Calculated properties

## YZr4Ru5(0001) surface (R-3m)
r2SCAN results
workfunction: 2.97 eV

## La2IrGe2(20-1) surface (C2/m)
r2SCAN results
workfunction: 2.27 eV

## ScNi2Ge3(116) surface (I4/mmm), no spin
r2SCAN results
workfunction: 4.38 eV

## La3ZnSi3 (Cmcm), (130) surface
r2SCAN results
workfunction: 3.18 eV

## Nd3Ni3Bi4(110) surface (I-43d), no spin
r2SCAN results
workfunction: 3.94 eV

## Mg3Pt5 (Cmmm), (111) surface
r2SCAN+rVV10 results
workfunction: 4.28 eV

## ScMg2Au3(10-13) surface (P-3m1)
r2SCAN results
workfunction: 3.86 eV

## A15 trimolybdenum silicide(100) surface (Pm-3n)
PBEsol results
workfunction: 4.44 eV

## CaCu5-type lanthanum pentanickel(11-21) surface
r2SCAN results
workfunction: 3.73 eV
experimental value: LaNi5 (phase not stated): work function 3.47 eV (1200 to 1450 K, thermionic, at maximum emission current, thermionic emission)

## Bi2SbSe(01-15) surface (R-3m)
r2SCAN+rVV10 results
workfunction: 4.55 eV

## FeB-type titanium monosilicide(210) surface
r2SCAN results
workfunction: 4.43 eV

## Pt2Ge(114) surface (I4/mmm)
r2SCAN results
workfunction: 5.06 eV

## orthorhombic chromium monoboride(111) surface, no spin
r2SCAN results
workfunction: 5.06 eV
experimental value: CrB (Cmcm): work function 3.02 eV (extrapolated to 0 K from linear high-temperature dependence)

## Pd2Tl(210) surface (Pnma)
r2SCAN results
workfunction: 4.42 eV

## platinum digermanide (PtGe2) (Fm-3m), (331) facet
r2SCAN results
workfunction: 4.66 eV

## Ti4N (C2/m), (20-1) surface
r2SCAN results
workfunction: 4.20 eV

## ZrTiPd(103) surface (P4/nmm)
r2SCAN+rVV10 results
workfunction: 4.10 eV

## Bi5Zr2O12(10-1) surface (C2/m)
r2SCAN+rVV10 results
workfunction: 5.07 eV

## Fe2Rh(010) surface (Cmcm)
r2SCAN results
workfunction: 4.74 eV

## LiDy2Ir2 (Immm), (112) surface
r2SCAN results
workfunction: 3.49 eV

## Rh5InGa4(001) surface (P4/mmm)
r2SCAN results
workfunction: 3.70 eV

## Ni3Pt4Ga(112) surface (I4/mmm)
r2SCAN results
workfunction: 4.71 eV

## Ti2Ge3Si(113) surface (Pmma)
r2SCAN results
workfunction: 4.48 eV

## ZrHg(110) surface (P4/mmm)
r2SCAN+rVV10 results
workfunction: 3.96 eV

## Cu6Al5(100) surface (Cmm2)
r2SCAN results
workfunction: 4.71 eV

## TiBe2 (P6/mmm), (10-11) surface
r2SCAN+rVV10 results
workfunction: 4.38 eV

## La3Sn4(114) surface (Cmcm)
r2SCAN results
workfunction: 3.47 eV

## palladium (Pd) (Im-3m), (100) facet
r2SCAN results
workfunction: 4.85 eV
experimental value: Pd (Fm-3m): work function 5.65 eV ((100) face)

## CeCu2In(110) surface (Fm-3m)
r2SCAN results
workfunction: 3.06 eV

## IrCdIn(001) surface (Pmmm)
r2SCAN results
workfunction: 4.23 eV

## TaV3C2(110) surface (Imma)
r2SCAN+rVV10 results
workfunction: 4.65 eV

## La5Sb4I(010) surface (Immm)
r2SCAN+rVV10 results
workfunction: 3.06 eV